Simulation summary

* CuCo2Al3 (I4/mmm, tetragonal), sheared by +2.25% between the [100] and [001] axes: r²SCAN mean nearest-neighbour (NN) spacing 2.434 Å, min. Al–1NN distance 2.409 Å, first-shell Al bond distance (max.) 2.970 Å
* PdPtLiZn (I4/mmm, tetragonal): r²SCAN bulk modulus K 132 GPa
* ScCo5 (P6/mmm, hexagonal), lattice parameters set to YCo5 values: PBEsol mean nearest-neighbour (NN) spacing 2.460 Å, mean Sc-site bond distance (CN = 18) 2.997 Å
* HgCr2O4 (I41/amd), -2% biaxial strain in the (100) plane: HISS calculated minimum direct band gap 3.928 eV, maximum local spin moment 2.485 μ_B [measured: HgCr2O4 (Fd-3m): ordered moment 1.74 μB (for Cr, assuming a single magnetic phase, at a low temperature, by neutron diffraction, on a polycrystal)]
* Cu2SbSn (Cmmm, orthorhombic): PBEsol (remark: without LO-TO splitting) ω_max(Γ) 162 1/cm
* Gd3MgCd12 (P-6m2, hexagonal): PBEsol density ρ 8.516 g cm⁻³, mean nearest-neighbour (NN) spacing 3.042 Å, unit-cell parameter a 6.508 Å, lattice parameter c 9.810 Å, mean Mg-site bond distance (CN = 12) 3.154 Å
* BaSrCa2P2O (I4mm): PBEsol+D3 E_form -1.89 eV/atom
* Ba3GeO5 (P-43m, cubic): rigid-ion Morse (force field) (remark: without LO-TO splitting) ω_max(Γ) 878 1/cm
* inverse perovskite Sc3InN, at a pressure of 3 GPa: r2SCAN-L volume 17.2 A^3/atom [measured: Sc3InN (Pm-3m) at ambient pressure: volume 17.60 Å³/atom (diffraction)]
* MoSe2 (C2/m, monoclinic), (100) biaxial strain, ε = +2.25%: rVV10 E_strained − E_unstrained 10.08 meV atom⁻¹, avg. in-plane stress (+ = tension) 3.197 GPa
* Pb2CdSeTe2 (I4/mmm): PET-OMat-S (machine-learned potential) bulk modulus K 34 GPa
* MnCr6Al6 (Immm, orthorhombic): r²SCAN density ρ 4.835 g cm⁻³, mean nearest-neighbour (NN) spacing 2.532 Å, unit-cell parameter a 4.934 Å, b-axis lattice constant 8.531 Å, lattice parameter c 8.630 Å, d_avg (Al site to first-shell neighbours) 2.704 Å
* Sc3InO6 (R3, rhombohedral): WC calculated band-gap energy 3.91 eV
* RhAlCu2 (Pmm2, orthorhombic): PBEsol (remark: without LO-TO splitting) ω_max(Γ) 339 1/cm
* Dy3Zn3Si2Ge (P-62m, hexagonal): r²SCAN net magnetic moment μ 1.61 μ_B/atom
* Ge4S2SeTe (R3m, rhombohedral): PET-OMat-S (machine-learned potential) lowest optical-branch frequency at the BZ center (negative for an imaginary mode) 41.78 1/cm
* Ti2VMo2 (R-3m, rhombohedral), at a pressure of 2 GPa: HSE06 calculated band-gap energy 0.00 eV
* Fe2PtPd3Ir2 (Pmmm, orthorhombic), lattice parameters set to Fe2PtPd3Ni2 values: PBEsol DOS near EF (about ±0.2 eV) 1.118 states/eV per atom, spin polarisation of the electronic states near the Fermi level -17.09 %, maximum local spin moment 2.958 μ_B
* BaCaNH (P63mc): WC strong-absorption onset (α = 10 μm⁻¹) 2.073 eV, R(589 nm) 31.15 %, optical constant n at 589 nm 3.436, extinction coefficient κ (λ = 589 nm) 0.533, optical constant n at 193 nm 1.665, extinction coefficient κ (λ = 193 nm) 1.200
* Y3ZrAs4 (Cmmm, orthorhombic): PET-OMat-S (machine-learned potential) E_form -1.45 eV/atom
* BaSr2MgSb2O (I4mm, tetragonal): PBEsol volume 29.2 A^3/atom
* C14H20MnN2S10 (P-1, triclinic): mTASK net magnetic moment μ 0.11 μ_B/atom
* AlB5N6 (P3m1): r²SCAN volume 6.6 A^3/atom
* AgLi2LaBi2 (P-3m1): r²SCAN E_form -0.69 eV/atom